Computed values

Calculations on AgAl (P-6m2) (-2% biaxial strain in the (0001) plane) with TPSS yield a volume of 16.1 Å³ per atom. Experimentally, unstrained AgAl (R-3m) has a volume of 17.18 Å³/atom (diffraction).